Calculations on monoclinic Ba1 Sn2 Te4 Tl2 in C2/m (uniaxially strained by -3% along [010]) with r²SCAN yield an average volume per atom of 36.6 A^3/atom.
With SevenNet-0 (machine-learned potential), we obtain for orthorhombic Hf2 Mo1 Si6 in C222 a Hill-averaged shear modulus GH of 51.58 GPa, a Young's modulus E in the Hill approximation of 140.1 GPa, a polycrystalline Poisson's ratio ν (Hill average) of 0.358, a longitudinal wave velocity of the polycrystalline aggregate of 5.548 km s⁻¹, a S-wave velocity of the polycrystalline material of 2.612 km s⁻¹ and an elastic-constant Debye temperature TD of 353.6 K.
Calculations on hexagonal Al5 Cu1 Rh4 in P-6m2 with HSE (remark: without LO-TO splitting) yield a highest optical phonon frequency at Γ of 376 cm⁻¹.
Calculations on tetragonal Ag2 Ga1 Y3 in P4/mmm with PET-OMat-S (machine-learned potential) yield a ΔEf of -0.44 eV atom⁻¹.
Calculations on MnP-type PdSi in Pnma (-3.6% biaxial strain in the (100) plane, other dimensions held) with PET-OMat-S (machine-learned potential) yield a strain-induced change in total energy of 43.60 meV/atom and a mean biaxial stress (tension positive) of -14.14 GPa.
Calculations on orthorhombic Ga5 Sb3 Se3 in Pmm2 with PET-MAD-S 1.6 (machine-learned potential) yield an incompressibility of 35 GPa.
With DD-RSH-CAM+SOC, we obtain for Rb3KBr4F4 in Amm2 a theoretical bandgap of 5.55 eV.
In the lab, unstrained MgTe (F-43m) shows a band gap of 3.6 eV. Calculations on B3 MgTe (uniaxially strained by -1% along [001]) with r²SCAN yield a theoretical smallest direct gap of 3.088 eV.
With GGA-PBEsol, we obtain for rhombohedral Ca2 Hg1 O3 in R-3m a ΔEf of -2.22 eV atom⁻¹.
Calculations on BaCa3Ge8 in R32 (-4.5% uniaxial strain along [0001], other dimensions held) with PET-MAD-S 1.6 (machine-learned potential) yield a strain-induced change in total energy of 13.73 meV/atom and a uniaxial stress (+ tensile, − compressive) of -4.188 GPa.
With r²SCAN, we obtain for orthorhombic Al4 Ga1 N3 O3 in Pmm2 an average electronic part of the relative permittivity of 3.501 and a n∞ (orientational average) of 1.871.
With LDA, we obtain for rhombohedral Co1 Ga1 La2 in R3m a theoretical bandgap of 0.00 eV.
Measurements on unstrained Sb (rhombohedral beta-phase (grey arsenic type), R-3m) find a highest zone-centre phonon of 149.2 cm⁻¹ (Raman spectroscopy). With GGA-PBEsol, we obtain for gray antimony (Sb) (-1.5% (10-10) biaxial strain) (remark: without LO-TO splitting) a highest optical phonon frequency at Γ of 137 cm⁻¹.
With HSE, we obtain for hexagonal As1 Hf1 Nb1 P1 in P63mc a DOS within ~0.2 eV of EF of 0.365 states/eV per atom.
Calculations on tetragonal Ba1 Li1 Sb2 Tl1 in I-4m2 with MGGAC yield a theoretical bandgap of 0.00 eV.
Calculations on In2Ga2AsSb3 in P-4m2 with r²SCAN yield a min. optical phonon freq. at Γ (imag. as negative) of 44.45 cm⁻¹.
With GGA-PBEsol, we obtain for hexagonal La1 O3 Sc1 in P63/mmc (remark: without LO-TO splitting) a highest optical phonon frequency at Γ of 685 cm⁻¹.
With PET-OMat-S (machine-learned potential), we obtain for tetragonal Cr8 Ta3 Zr1 in P-4m2 an average volume per atom of 14.1 A^3/atom.
With BEEF-vdW, we obtain for Ni2AuPb in Fm-3m an average volume per atom of 16.2 A^3/atom.
Calculations on SO2 in P212121 (at 8 GPa) with PET-OMat-S+D3(BJ) (machine-learned potential) yield a min. optical phonon freq. at Γ (imag. as negative) of 92.62 cm⁻¹.
Calculations on orthorhombic Al2 As2 In1 P1 in Imm2 (under 2 GPa pressure) with HSE yield a theoretical smallest direct gap of 2.532 eV.
With r2SCAN+rVV10, we obtain for monoclinic Ge3 Se1 Sn1 Te3 in Pm a ΔEf of -0.10 eV atom⁻¹.
As measured, BiTaO4 (phase not stated) has a density of 9.149 g/cm³ (from XRD lattice parameters). Calculations on BiTaO4 in Cmc21 with r²SCAN yield a unit-cell parameter a of 3.923 Å, a lattice parameter b of 15.15 Å, a length of lattice vector c of 5.614 Å, a crystallographic density Dx of 9.040 g/cm3 and an average nearest-neighbor distance of 2.015 Å.
With GGA-PBEsol, we obtain for cubic Ba1 Ca1 Nb1 O6 Sc1 in F-43m an average volume per atom of 13.2 A^3/atom.